Computed values

Ga2Pd2Sm (I4/mmm); r2SCAN meta-GGA; unscreened plasma energy ħω_pl 5.5 eV; RMS Fermi speed 0.58 ×10⁶ m/s; spin-summed density of states at the Fermi energy 0.64 per eV per atom; electron–phonon coupling constant λ 0.58; electron–phonon transport coupling constant λtr 0.62; λtr-weighted median phonon energy 9.9 meV
Rh2LiSi2 (P4/mbm); r2SCAN meta-GGA; unscreened plasma energy ħω_pl 4.3 eV; RMS Fermi speed 0.66 ×10⁶ m/s; spin-summed density of states at the Fermi energy 0.22 per eV per atom; electron–phonon coupling constant λ 0.38; electron–phonon transport coupling constant λtr 0.47; λtr-weighted median phonon energy 12 meV
MnPt (P4/mmm); DFT (PBEsol); plasma energy ħω_p per spin 1.7 eV; DOS at EF per spin channel 0.067 per eV per atom; electron-phonon coupling strength for carriers of either spin 0.05; λtr (each spin) 0.058
γ-CuTi (P4/nmm); r2SCAN meta-GGA; unscreened plasma energy ħω_pl 4.3 eV; RMS Fermi speed 0.41 ×10⁶ m/s; spin-summed density of states at the Fermi energy 0.60 per eV per atom; electron–phonon coupling constant λ 0.31; electron–phonon transport coupling constant λtr 0.32; λtr-weighted median phonon energy 22 meV
Y4Ag3Al (P4/mmm); r2SCAN meta-GGA; a-axis plasma energy 4.0 eV; ħω_p,c 3.2 eV
Sc3RuPt2Ga3 (P-62m); r2SCAN meta-GGA; unscreened plasma energy ħω_pl 3.2 eV; RMS Fermi speed 0.34 ×10⁶ m/s; spin-summed density of states at the Fermi energy 0.55 per eV per atom; electron–phonon coupling constant λ 0.49; electron–phonon transport coupling constant λtr 0.49; λtr-weighted median phonon energy 14 meV
GdMnSi (P4/nmm); DFT (PBEsol); Drude plasma energy ħω_p in the majority-spin channel 1.6 eV; majority-spin density of states at the Fermi level 0.36 per eV per atom; e–ph coupling parameter λ_maj of majority-spin electrons 0.41; spin-resolved λtr for the majority channel 0.43; Drude plasma energy ħω_p in the minority-spin channel 1.6 eV; N(EF) for minority spin 0.42 per eV per atom
Pt5ZnP (P4/mmm); r2SCAN meta-GGA; a-axis plasma energy 4.3 eV; ħω_p,c 4.5 eV
Hf6NiSb2 (P-62m); r2SCAN meta-GGA; a-axis plasma energy 1.4 eV; ħω_p,c 5.4 eV
AuRhMg2 (P4/mmm); r2SCAN meta-GGA; a-axis plasma energy 5.4 eV; ħω_p,c 5.3 eV
NbW5 (Cmmm); PBEsol with spin–orbit coupling; unscreened plasma energy ħω_pl 6.7 eV; RMS Fermi speed 0.83 ×10⁶ m/s; logarithmic average phonon frequency ω_log 20 meV; Allen–Dynes root-mean-square phonon frequency ω2 22 meV; λ⟨ω²⟩ 96 meV²; phonon energy at 50% of the integrated e-ph coupling strength λ 20 meV
AlB2-type magnesium diboride; r2SCAN meta-GGA; a-axis plasma energy 7.3 eV; ħω_p,c 6.7 eV; vs measured: plasma energy = 6.3 eV (in the basal plane, 295 K, ellipsometry and reflectivity), plasma energy = 6.3 eV (roughly, along c, from the spectral weight below 1.7 eV, at room temperature, by ellipsometry and reflectivity, on a single crystal)
SrAu2Al2 (P4/nmm); r2SCAN meta-GGA; unscreened plasma energy ħω_pl 5.0 eV; RMS Fermi speed 0.69 ×10⁶ m/s; spin-summed density of states at the Fermi energy 0.43 per eV per atom; electron–phonon coupling constant λ 0.51; electron–phonon transport coupling constant λtr 0.53; λtr-weighted median phonon energy 8.1 meV
Pd2B (Pnnm); r2SCAN meta-GGA; unscreened plasma energy ħω_pl 5.8 eV; RMS Fermi speed 0.79 ×10⁶ m/s; logarithmic average phonon frequency ω_log 14 meV; Allen–Dynes root-mean-square phonon frequency ω2 27 meV; λ⟨ω²⟩ 250 meV²; phonon energy at 50% of the integrated e-ph coupling strength λ 11 meV
YRh2Si (P63/mmc); r2SCAN meta-GGA; unscreened plasma energy ħω_pl 3.1 eV; RMS Fermi speed 0.49 ×10⁶ m/s; logarithmic average phonon frequency ω_log 15 meV; Allen–Dynes root-mean-square phonon frequency ω2 21 meV; λ⟨ω²⟩ 130 meV²; phonon energy at 50% of the integrated e-ph coupling strength λ 15 meV
La3As2Te (P-3m1); r2SCAN meta-GGA; a-axis plasma energy 3.4 eV; ħω_p,c 2.0 eV
Au2LaSi2 (I4/mmm); r2SCAN meta-GGA; unscreened plasma energy ħω_pl 4.9 eV; RMS Fermi speed 0.83 ×10⁶ m/s; spin-summed density of states at the Fermi energy 0.26 per eV per atom; electron–phonon coupling constant λ 0.35; electron–phonon transport coupling constant λtr 0.37; λtr-weighted median phonon energy 8.9 meV
InNi4Tm (F-43m); r2SCAN meta-GGA; unscreened plasma energy ħω_pl 3.5 eV; RMS Fermi speed 0.30 ×10⁶ m/s; spin-summed density of states at the Fermi energy 0.75 per eV per atom; electron–phonon coupling constant λ 0.24; electron–phonon transport coupling constant λtr 0.26; λtr-weighted median phonon energy 16 meV
Hf5Si3 (P63/mcm); PBEsol with spin–orbit coupling; unscreened plasma energy ħω_pl 2.8 eV; RMS Fermi speed 0.38 ×10⁶ m/s; logarithmic average phonon frequency ω_log 15 meV; Allen–Dynes root-mean-square phonon frequency ω2 20 meV; λ⟨ω²⟩ 110 meV²; phonon energy at 50% of the integrated e-ph coupling strength λ 14 meV
TlTh2 (I4/mcm); r2SCAN meta-GGA; a-axis plasma energy 3.0 eV; ħω_p,c 4.0 eV
AgNiLa (Cmcm); r2SCAN meta-GGA; unscreened plasma energy ħω_pl 3.9 eV; RMS Fermi speed 0.42 ×10⁶ m/s; spin-summed density of states at the Fermi energy 0.73 per eV per atom; electron–phonon coupling constant λ 0.52; electron–phonon transport coupling constant λtr 0.51; λtr-weighted median phonon energy 11 meV
NiCo7Si16 (Fm-3m); r2SCAN meta-GGA; unscreened plasma energy ħω_pl 5.9 eV; RMS Fermi speed 0.78 ×10⁶ m/s; logarithmic average phonon frequency ω_log 28 meV; Allen–Dynes root-mean-square phonon frequency ω2 34 meV; λ⟨ω²⟩ 390 meV²; phonon energy at 50% of the integrated e-ph coupling strength λ 35 meV
Ni2MgSb (Fm-3m); r2SCAN meta-GGA; unscreened plasma energy ħω_pl 5.7 eV; RMS Fermi speed 0.67 ×10⁶ m/s; logarithmic average phonon frequency ω_log 9.6 meV; Allen–Dynes root-mean-square phonon frequency ω2 12 meV; λ⟨ω²⟩ 83 meV²; phonon energy at 50% of the integrated e-ph coupling strength λ 8.7 meV
CuV3 (Cmmm); r2SCAN meta-GGA; unscreened plasma energy ħω_pl 5.3 eV; RMS Fermi speed 0.39 ×10⁶ m/s; spin-summed density of states at the Fermi energy 0.87 per eV per atom; electron–phonon coupling constant λ 0.63; electron–phonon transport coupling constant λtr 0.68; λtr-weighted median phonon energy 25 meV
Mg6Cu16Si7-type Ni16Nb6Ge7; r2SCAN meta-GGA; unscreened plasma energy ħω_pl 1.9 eV; RMS Fermi speed 0.16 ×10⁶ m/s; spin-summed density of states at the Fermi energy 0.71 per eV per atom; electron–phonon coupling constant λ 0.34; electron–phonon transport coupling constant λtr 0.35; λtr-weighted median phonon energy 18 meV
Ti4C3 (C2/m); r2SCAN meta-GGA; unscreened plasma energy ħω_pl 3.2 eV; RMS Fermi speed 0.36 ×10⁶ m/s; spin-summed density of states at the Fermi energy 0.36 per eV per atom; electron–phonon coupling constant λ 0.34; electron–phonon transport coupling constant λtr 0.34; λtr-weighted median phonon energy 38 meV
CrAuTe4 (P2/m); DFT (PBEsol); plasma energy ħω_p per spin 1.2 eV; DOS at EF per spin channel 0.14 per eV per atom; electron-phonon coupling strength for carriers of either spin 0.26; λtr (each spin) 0.28
copper disulfide (CuS2) (Pnnm); r2SCAN meta-GGA; unscreened plasma energy ħω_pl 5.0 eV; RMS Fermi speed 0.61 ×10⁶ m/s; spin-summed density of states at the Fermi energy 0.42 per eV per atom; electron–phonon coupling constant λ 0.42; electron–phonon transport coupling constant λtr 0.47; λtr-weighted median phonon energy 17 meV; vs measured: CuS2 (Pa-3): electron–phonon coupling constant = 0.47 (by McMillan's formula, from Tc and the Debye temperature)
half-Heusler RuHfSb; PBEsol with spin–orbit coupling; unscreened plasma energy ħω_pl 4.0 eV; RMS Fermi speed 0.33 ×10⁶ m/s; logarithmic average phonon frequency ω_log 14 meV; Allen–Dynes root-mean-square phonon frequency ω2 16 meV; λ⟨ω²⟩ 170 meV²; phonon energy at 50% of the integrated e-ph coupling strength λ 16 meV
Nb7Ru6B8 (P6/m); r2SCAN meta-GGA; unscreened plasma energy ħω_pl 2.6 eV; RMS Fermi speed 0.26 ×10⁶ m/s; logarithmic average phonon frequency ω_log 30 meV; Allen–Dynes root-mean-square phonon frequency ω2 40 meV; λ⟨ω²⟩ 840 meV²; phonon energy at 50% of the integrated e-ph coupling strength λ 26 meV
NbPSe (Immm); r2SCAN meta-GGA; a-axis plasma energy 3.2 eV; plasma energy ħω_p in the b direction 3.4 eV; ħω_p,c 2.2 eV
GaZr2Ge3 (Amm2); r2SCAN meta-GGA; unscreened plasma energy ħω_pl 3.9 eV; RMS Fermi speed 0.64 ×10⁶ m/s; spin-summed density of states at the Fermi energy 0.26 per eV per atom; electron–phonon coupling constant λ 0.27; electron–phonon transport coupling constant λtr 0.28; λtr-weighted median phonon energy 20 meV